- Na2TlFeO4 (P2/m): MS-B86bl (remark: doubtful: it includes the strain energy of another functional's geometry) E_f -1.10 eV per atom
- HgZn3SSe3 (Cm), +2.4% biaxial strain in the (001) plane: r2SCAN meta-GGA mh* (harmonic average over directions) 0.264 m_0, strain energy Es 6.940 meV per atom, mean in-plane stress σ∥ (positive = tensile) 2.007 GPa
- beta-MoSi2 (P6222), -1% uniaxial strain along [11-20]: HSE06 hybrid DFT volume per atom 13.1 Å^3/atom; vs measured: unstrained MoSi2 (I4/mmm): volume 13.42 Å³/atom (diffraction)
- NaKIn2O2 (Cm): DFT (PBEsol) E_f -1.10 eV per atom
- Sc5SiTe4 (I4/m), +1.5% biaxial strain in the (001) plane: r2SCAN meta-GGA unit-cell parameter a 9.385 Å, unit cell dimension c 5.742 Å, crystal density 5.012 g/cm³, nearest-neighbor distance averaged over all atoms 2.752 Å, shortest Sc–X distance (X in the first shell) 2.611 Å, longest center-to-vertex distance in the Sc coordination polyhedron 3.264 Å
- C28H16S2 (P21/c), at 1.5 GPa: r2SCAN+D3(BJ) (remark: without LO-TO splitting) highest-frequency Γ mode without LO–TO splitting 3279 cm-1
- Cl (Cmce): HSE06+D3 CBM effective mass 3.85 m_0
- Co3RuNi4Si4 (Cm): r2SCAN+rVV10 (remark: doubtful: it includes the strain energy of another functional's geometry) E_f -0.45 eV per atom
- hexagonal YSi2, -1% uniaxial strain along [0001]: r2SCAN meta-GGA volume per atom 19.0 Å^3/atom; vs measured: unstrained YSi2 (P6/mmm): volume 17.53 Å³/atom (diffraction)
- Zr3As4 (I-43d): SevenNet-l3i5 (machine-learned potential) incompressibility 138 GPa
- CsSnSbBr6 (P312): vdW-DF-cx volume per atom 42.1 Å^3/atom
- Y4PAsSb2 (P2/m): HSE06 hybrid DFT calculated band gap 0.00 eV